PET-OMat-S (machine-learned potential) predicts that Ti3Ru4Ni2Al3 (space group P-3m1, trigonal) (P-3m1-ordered, unlike-pair fraction 67%) has a shear modulus (Hill average) of 97.38 GPa, a Young's modulus (Hill average) of 250.2 GPa, an elastic constant C11 of 328.7 GPa, an elastic constant C12 of 129.1 GPa, an elastic constant C13 of 121.7 GPa and an elastic constant C33 of 340.0 GPa.
GGA-PBEsol gives InGaSSe (space group Pmn2_1, orthorhombic) (+2% biaxial strain in (001), no Poisson relaxation) (remark: doubtful: it relaxed to a cell whose proportions differ from the given one's by over 8%) a hole mass (harmonic mean over directions) of 0.533 m_e, an energy relative to the unstrained cell of 3.448 meV/atom and a mean in-plane stress, positive in tension of 1.377 GPa.
r²SCAN gives BaMgAg2V2O8 (space group P-3, trigonal) a mean electron effective mass of 3.55 m_e.
DD-r2SCANH gives NaLi3Ta4O12 (space group Im-3, cubic) a calculated smallest direct gap of 5.084 eV.
HSE gives NbCo3NiAg (space group Cm, monoclinic) (Cm-ordered, unlike-pair fraction 42%) a density of states within about 0.4 eV of the Fermi level of 0.373 states/eV per atom, a spin polarisation near the Fermi level of -7.96 % and a largest spin moment on one atom of 2.043 μB.
SevenNet-l3i5 (machine-learned potential) gives AlAsO4 (space group Cmcm) a volume of 11 Å³/atom. When AlAsO4 (P3121) is measured, the volume is 13.66 Å³/atom (diffraction).
LDA gives boron subarsenide (B6As) (under +2.25% shear between [0001] and [11-20]) a calculated smallest direct gap of 2.513 eV. In experiments on B6As (R-3m), the smallest direct gap is 3.46 eV (film, room-temperature spectroscopic ellipsometry).
N12 predicts that NaCaSb (space group F-43m, cubic) has a hole mass (harmonic mean over directions) of 1.841 m_e and a median energy of the optical transitions of 3.420 eV.
GGA-PBEsol predicts that Sn2TiO4 (space group P4_2/mbc, tetragonal) (biaxially strained by +1.5% in the (001) plane) has a mean electron effective mass of 1.11 m_e.
GGA-PBEsol gives Na3ReO4 (space group Imm2, orthorhombic) (remark: doubtful) a mean electron effective mass of 5.39 m_e.
r²SCAN gives TaCu (space group P4/mmm, tetragonal) a volume of 15 Å³/atom.
GGA-PBEsol gives Mg2Hg2S3Te (space group R3m, rhombohedral) a lowest optical phonon at the zone centre (negative if imaginary) of 22.99 cm⁻¹.
r2SCAN+rVV10 gives GaScN2 (space group P-3m1) (remark: doubtful) a hole mass (harmonic mean over directions) of 0.911 m_e.
r²SCAN predicts that Sn2Pb2HgTe5 (space group Cm) has a volume of 33 Å³/atom.
GGA-PBEsol gives chalcopyrite MgSiP2 an onset of strong absorption (10 per μm) of 2.643 eV, a reflectance at 589 nm of 32.77 %, a refractive index at 589 nm of 3.677, an extinction coefficient at 589 nm of 0.047, a refractive index at 193 nm of 1.466 and an extinction coefficient at 193 nm of 2.604.
GGA-PBEsol predicts that Au3AsSe3 (space group R3c) has a formation energy of 0.0 eV/atom.
HSE06+D3(BJ) predicts that 6R-TaSe2 (ε_[11-20] = +1%, uniaxial) has a density of states within about 0.2 eV of the Fermi level of 0.439 states/eV per atom, an energy relative to the unstrained cell of 1.031 meV/atom and a uniaxial stress, positive in tension of 1.660 GPa.
r²SCAN predicts that TiRhPtCu (space group Pmmm, orthorhombic) (P = 6 GPa) has a calculated band gap of 0.0 eV.
MACE-MPA-0+D3(BJ) (machine-learned potential) predicts that SrCuInS3 (space group Cmcm, orthorhombic) has a volume of 20 Å³/atom.
vdW-DF predicts that Ba2Zn3 (space group R-3m, rhombohedral) has a calculated band gap of 0.0 eV.
r2SCAN+rVV10 gives CaPdPO6 (space group P312) (remark: doubtful: the average over energy may be far from the value at the Fermi level itself, and can even change the other way) a density of states within about 0.2 eV of the Fermi level of 0.659 states/eV per atom.
MACE-MPA-0 (machine-learned potential) gives zinc-blende HgO an energy relative to the rocksalt structure of -36.17 meV/atom.
GGA-PBEsol gives Au2InGaTe4 (space group I-42m, tetragonal) a lowest optical phonon at the zone centre (negative if imaginary) of 20.15 cm⁻¹.
WC predicts that YbPt (space group Pm-3m, cubic) has a mean Fermi velocity of 0.358 10⁵ m/s.
PET-OMat-S (machine-learned potential) gives MnNiGe4 (space group P4/mmm, tetragonal) a bulk modulus of 111 GPa.
PET-MAD-S 1.6 (machine-learned potential) gives In3Ga3Sb5As (space group Pm, monoclinic) a lowest optical phonon at the zone centre (negative if imaginary) of 19.43 cm⁻¹.
HSE gives LiSn2Cl5 (space group P1) (+1% biaxial strain in the (001) plane) a calculated smallest direct gap of 3.487 eV.
MACE-MPA-0 (machine-learned potential) gives Cs3CuGe4 (space group Pmmn) a bulk modulus of 18 GPa.
HSE predicts that Sr2MgO2I2 (space group C2/m) (+2% biaxial strain in the (001) plane) has a lattice constant a of 12.37 Å, a lattice constant b of 4.227 Å, a lattice constant c of 8.208 Å, a density of 4.475 g/cm³, a mean distance to the nearest neighbour of 2.433 Å and a shortest distance from Mg to its first shell of neighbours of 1.919 Å.
MACE-MPA-0 (machine-learned potential) predicts that Ti4MnPd3 (space group P4/mmm, tetragonal) has a lowest optical phonon at the zone centre (negative if imaginary) of 51.83 cm⁻¹.
TASK predicts that Mg2Zn3S4Te (space group R3m, rhombohedral) has a mean electron effective mass of 0.27 m_e.
r2SCAN+rVV10 predicts that CdNi2Br6 (space group P-31m, trigonal) has a lattice constant a of 6.512 Å, a lattice constant c of 6.209 Å, a density of 5.165 g/cm³ and a mean distance to the nearest neighbour of 2.580 Å.